First-principles data

monazite EuPO₄; revPBE+D3; formation energy: -2.69 eV/atom [experiment: formation enthalpy -1870 kJ/mol, or -3.231 eV/atom (powder, 298 K, oxide melt solution calorimetry)]
Nb5Ga3 (I4/mcm); LAK; formation energy: -0.44 eV/atom [experiment: formation enthalpy -212 kJ/mol (give or take 0.018, by direct synthesis calorimetry)]
rhombohedral B₆P (R3̄m, No. 166); HSE06; formation energy: -0.33 eV/atom [experiment: formation enthalpy -129.7 kJ/mol (298 K, from white phosphorus; uncertainty up to 25 kcal/mol; assumed Debye temperature used, vapour equilibrium)]
NaAsSe2 (Pbca); r²SCAN-L; formation energy: -0.63 eV/atom
strontiofluorite (SrF₂); PBEsol; formation energy: -3.96 eV/atom [experiment: formation enthalpy -1215 kJ/mol (298 K)]
cubic EuO (Fm3̄m, No. 225); vdW-DF3-opt2; formation energy: -3.05 eV/atom [experiment: formation enthalpy -592 kJ/mol, or -3.068 eV/atom (298 K)]
WAl4 (Cm); PET-OMATPES (a learned potential that was trained on r²SCAN), at its own relaxed structure and not DFT's; formation energy: -0.15 eV/atom
A15 Zr₃Au; SCAN; formation energy: -0.54 eV/atom
Ag5IO6 (R-3c); BEEF-vdW; formation energy: -0.19 eV/atom
orthorhombic LuNiSi₃ (Cmmm, No. 65); rVV10; formation energy: -0.54 eV/atom
ZrS3 (P21/m); vdW-DF3-opt2; formation energy: -1.34 eV/atom [experiment: formation enthalpy -619.8 kJ/mol (powder, assessed value from Chemical Thermodynamics of Zirconium)]
Ti₃AlC₂ MAX phase; HSEsol; formation energy: -0.94 eV/atom